vdW-DF3-opt2 predicts that the tetragonal SrTiN₂ (100) surface (space group P4/nmm) (9.6 Å thin film) has a calculated minimum direct band gap of 1.372 eV. When bulk SrTiN2 (P4/nmm) is measured, the band gap is 1.63 eV (polycrystal, optical absorption edge).

r2SCAN+D3(BJ) gives the tetragonal In₂GaAsSb₂ (100) surface (space group I4̄m2) (4.4 Å thin film) a calculated minimum direct band gap of 1.077 eV.

HSE12s predicts that the orthorhombic NaCNS (110) surface (space group Pnma) (9.6 Å thin film) has a calculated minimum direct band gap of 4.463 eV.

DFT-HSE06 gives the monoclinic BaPdO₃ (100) surface (space group C2/m) (4.9 Å thin film) a calculated minimum direct band gap of 3.511 eV.

DFT-HSE06 gives the (100) surface of InGaBSb3 (space group Imm2) (8.3 Å film) (remark: doubtful) a calculated minimum direct band gap of 0.343 eV.

DFT-HSE06 gives the (11-20) surface of Ga2Al2N3P (space group R3m) (6.5 Å film) a calculated minimum direct band gap of 1.957 eV.

sX-LDA gives the rhombohedral NaCd₄P₃ (112̄0) surface (space group R3̄m) (6.5 Å thin film) a calculated minimum direct band gap of 0.241 eV.

DFT-HSE06 predicts that a (111) thin film of Cs₂ThI₆ (roughly 14 angstroms thick, using the ordered phase's crystallographic axes, outermost iodine atoms replaced by chlorine) has a calculated minimum direct band gap of 4.505 eV.